First-principles data

Compound	Space group	Case	Theory	Remark	Result	experiment
monoclinic ordered In0.5Ga0.5Sb	Cm	Se substitutional on Sb (next to 1 Ga and 3 In), +2% (11-20) biaxial strain ({110} of the parent cubic lattice), 1 out of 18 replaced	PBE+D4	doubtful: it includes the strain energy of another functional's geometry	substitution energy -0.4 eV	-
TaN	P-6m2	-	DFT (LDA)	-	lattice constant a 2.904 Å; lattice constant c 2.848 Å; density 15.57 g/cm³; mean distance to the nearest neighbour 2.200 Å; shortest distance between two atoms 2.200 Å	a = 2.938, c = 2.883 Å (diffraction); TaN (phase not stated): density = 14.4 g/cm³
rhombohedral MgSnO3	R3m	Al substitutional on Sn, ε_biaxial = +2%, strain plane (0001) in the ordered-cell basis, doping level 1/7	rev-vdW-DF2	-	substitution energy -1.9 eV	-
Co	-	(111) surface slab, thickness of about 14 Å, with substitution of the outermost Co by Ni	DFT-PBE	-	work function 4.9 eV	-
β-PbO	-	two-dimensional structure, 3-layer-thick film	r2SCAN+rVV10	-	theoretical band gap 2.6 eV	bulk PbO (orthorhombic, Pbcm): band gap = 2.7 eV (indirect)
wurtzite CdTe	P63mc	(0001) biaxial strain, ε∥ = +1.6%	DFT-PBEsol	-	lattice constant a 4.642 Å	unstrained CdTe (P63mc): a = 4.57, c = 7.47 Å
InAlPSb	P3m1	neutral P-on-Al antisite, 36-atom cell	DFT-PBEsol	doubtful	net spin moment of the cell 0.220 μB; largest spin moment on one atom 0.020 μB	-
rock-salt TaC	-	-	DFT-PBEsol	-	density of states within about 0.2 eV of the Fermi level 0.321 states/eV per atom; mean Fermi velocity 9.427 10⁵ m/s	-
CsRbSnI6	F-43m	Ga substituting for Sn, 1 in 4	MACE-MPA-0 (machine-learned potential)	-	substitution energy 0.5 eV	-
cubic EuF2	-	S substitutional on F, 1-in-16 replacement	DFT-PBEsol	-	substitution energy 2.7 eV	-
zinc-blende HfC	-	(110) facet, 7.1 Å thick layer	DFT-HSE06	-	electron affinity 2.8 eV	-
monoclinic YCBr	C2/m	two-dimensional structure, number of layers: 1	MACE-MPA-0 (machine-learned potential)	doubtful: it includes the strain energy of another functional's geometry	formation energy -1.2 eV/atom	-